ZnAuSrBa in R3m | SevenNet-l3i5 (machine-learned potential) (remark: without LO-TO splitting) | top zone-centre optical mode 153 cm⁻¹
SnSr₆GeNF in F4̄3m, cell parameters taken from Sr₆SnPbNF | DFT (r2SCAN) (remark: without LO-TO splitting) | top zone-centre optical mode 380 cm⁻¹
ZrHfS₂Se₂ in Cm, under uniaxial strain of +2% in the [010] direction | PET-MAD-S 1.6+D3(BJ) (machine-learned potential) (remark: without LO-TO splitting) | top zone-centre optical mode 297 cm⁻¹
CoMo in P4/mmm, +2% biaxial strain parallel to (001) | DFT (LDA) (remark: without LO-TO splitting) | top zone-centre optical mode 232 cm⁻¹
c-BN | SevenNet-l3i5 (machine-learned potential) (remark: without LO-TO splitting) | top zone-centre optical mode 801 cm⁻¹; vs measured: highest zone-centre phonon 1055 cm⁻¹ (zinc blende, UV Raman)
Cd₄Mg₂TeSSe₄ in C2/m | PET-MAD-S 1.6 (machine-learned potential) (remark: without LO-TO splitting) | top zone-centre optical mode 230 cm⁻¹
ordered In₀.₇₅Ga₀.₂₅S in Cmcm | DFT (PBEsol) (remark: without LO-TO splitting) | top zone-centre optical mode 354 cm⁻¹
C15 V₂Ta in Fd3̄m, +0.8% biaxial strain parallel to (111) | hybrid DFT (HSE06) (remark: without LO-TO splitting) | top zone-centre optical mode 325 cm⁻¹
CuAgNiCo in Pmm2 | hybrid DFT (HSE06) (remark: without LO-TO splitting) | top zone-centre optical mode 220 cm⁻¹
SnSi₄Ge₂C in Cm, (001) in-plane biaxial strain of -4.5%, no out-of-plane cell relaxation | GFN1-xTB (tight binding) (remark: without LO-TO splitting) | top zone-centre optical mode 725 cm⁻¹
Hg₂Mg₂S₃Se in R3m, cell parameters taken from Mg₂Cd₂S₃Se | DFT (PBEsol) (remark: without LO-TO splitting) | top zone-centre optical mode 358 cm⁻¹
HfTa₂C₂Si in I4mm | PET-MAD-S 1.6 (machine-learned potential) (remark: without LO-TO splitting) | top zone-centre optical mode 648 cm⁻¹
GeSb₂Te₄ in R3m, under uniaxial strain of +2% in the [112̄0] direction | rVV10 (remark: without LO-TO splitting) | top zone-centre optical mode 168 cm⁻¹; vs measured: GeSb2Te4 (alloy, R-3m): highest zone-centre phonon 172.5 cm⁻¹ (film, Raman scattering at 633 nm)
orthorhombic CuGeO₃, +1% biaxial strain parallel to (001) | rVV10 (remark: not the ground state; without LO-TO splitting) | top zone-centre optical mode 784 cm⁻¹; vs measured: unstrained CuGeO3 (Pmma): highest zone-centre phonon 879 cm⁻¹ (Raman scattering)
Zn₃PbSe₂STe in Cm | DFT (LDA) (remark: without LO-TO splitting) | top zone-centre optical mode 299 cm⁻¹
ordered Ga₀.₂Al₀.₈P in R3m | PET-OMAD-S+D3(BJ) (machine-learned potential) (remark: without LO-TO splitting) | top zone-centre optical mode 479 cm⁻¹
HgRb₂SiSe₄ in I4̄2m, cell parameters taken from K₂HgSiSe₄ | HISS (remark: without LO-TO splitting) | top zone-centre optical mode 430 cm⁻¹
NbZrMo4 in F-43m | MACE-MPA-0 (machine-learned potential) (remark: without LO-TO splitting) | top zone-centre optical mode 224 cm⁻¹
Au₂Ta₃ in I4/mmm | hybrid DFT (HSE06) (remark: without LO-TO splitting) | top zone-centre optical mode 186 cm⁻¹
ZnSn₂N in P6₃/mmc, cell parameters taken from Ti₂ZnN | DFT (PBEsol) (remark: without LO-TO splitting) | top zone-centre optical mode 387 cm⁻¹
B2Al4P5As in P3m1, +1.5% biaxial strain in the (0001) plane | hybrid DFT (HSE06) (remark: without LO-TO splitting) | top zone-centre optical mode 729 cm⁻¹
Nb₃Ti₂N₅ in P6̄m2 | DFT (PBEsol) (remark: without LO-TO splitting) | top zone-centre optical mode 638 cm⁻¹
Hf₂Y₂GeSi in P4mm | PET-OMat-S (machine-learned potential) (remark: without LO-TO splitting) | top zone-centre optical mode 255 cm⁻¹
Pb2CdO2I2 in C2/m | rVV10 (remark: without LO-TO splitting) | top zone-centre optical mode 414 cm⁻¹